Calculations on V2TiSrO8 (P-3m1) with r²SCAN+D3(BJ) yield a mean electron mass of 1.08 m_e.
Calculations on Ni2CuMo (I4/mmm) with DFT-PBEsol yield a bulk modulus of 239 GPa.
As measured, PbCl2 (Pnma) at ambient pressure has a volume of 25.91 Å³/atom (diffraction). Calculations on cotunnite (PbCl2) (at 4 GPa) with DFT-r2SCAN yield a volume of 24.0 Å³/atom.
With DFT-PBEsol, we obtain for NbWSi2 (P4mm) (remark: without LO-TO splitting) a top optical phonon of 365 cm-1.
Experimentally, unstrained AuScGe (P63mc) has a volume of 18.34 Å³/atom (diffraction). With DFT-PBEsol, we obtain for AuScGe (F-43m) (-0.8% uniaxial strain along [111]) a volume of 19.7 Å³/atom.
Calculations on CuAgHgSnSe2Te2 (C2) with DFT-r2SCAN yield a mean distance from Ag to its 4 nearest neighbours of 2.716 Å and a mean distance from Cu to its 4 nearest neighbours of 2.489 Å.
Calculations on SnAlMg2 (I4/mmm) with DFT-r2SCAN yield a volume of 20.9 Å³/atom.
With DD-RSH-CAM, we obtain for ordered In0.25Al0.75N (Pm) (-2% biaxial strain in the (010) plane) a calculated smallest direct gap of 4.210 eV.
Calculations on Cu4NaP3 (R-3m) with DFT-HSE06 (remark: without LO-TO splitting) yield a top optical phonon of 310 cm-1.
With MACE-MPA-0 (machine-learned potential), we obtain for RhV4 (C2/m) (remark: without LO-TO splitting) a top optical phonon of 264 cm-1.
Calculations on AlCuRu (Fmmm) with DFT (LDA) yield a density of states within about 0.2 eV of the Fermi level of 0.554 states/eV per atom.
With PET-MAD-S 1.6+D3(BJ) (machine-learned potential), we obtain for La3CuSnSe7 (P63) (-4.5% uniaxial strain along [11-20]) (remark: doubtful) an energy relative to the unstrained cell of 9.058 meV/atom and a uniaxial stress, positive in tension of -2.520 GPa.
With DFT (LDA), we obtain for ZrCdAg2S4 (I-42m) a mean electron mass of 0.86 m_e.
With OFR2, we obtain for Hf2ZrNbN4 (P3m1) a density of states within about 0.2 eV of the Fermi level of 0.354 states/eV per atom.
Calculations on Cd5MgSe4Te2 (P3m1) with DFT-r2SCAN yield a lowest optical phonon at the zone centre (negative if imaginary) of 19.78 cm⁻¹.
Calculations on Zn2YLaCa2 (Pm) with r²SCAN+SOC yield a density of states within about 0.4 eV of the Fermi level of 0.925 states/eV per atom and an energy of mixing from CaLaZn and CaYZn in the I4mm structure of 15.07 meV/atom.
With DFT-HSE06, we obtain for InAl2As3 (Imm2) (at 2 GPa) a calculated smallest direct gap of 2.110 eV.
Calculations on MgLi2SiSe4 (I-4) with DFT-HSE06 yield a calculated smallest direct gap of 3.889 eV.
With DFT (LDA), we obtain for In3AlO4F4 (P3m1) an energy of formation of -2.42 eV/atom.
With DFT-HSE06, we obtain for ZnCo2Y3 (P4/mmm) a volume of 21.5 Å³/atom.
With MGGAC, we obtain for Li2InYSe4 (P2/m) a mean electron mass of 0.45 m_e.
With DFT-r2SCAN, we obtain for Co5IrNb2 (Amm2) a calculated band gap of 0.00 eV.
With DFT-r2SCAN, we obtain for Na2BiInTe4 (P2/m) an energy of formation of -0.67 eV/atom.
With DFT-PBEsol, we obtain for AgSnGaF6 (P3) (-3% biaxial strain in the (0001) plane) a volume of 13.5 Å³/atom.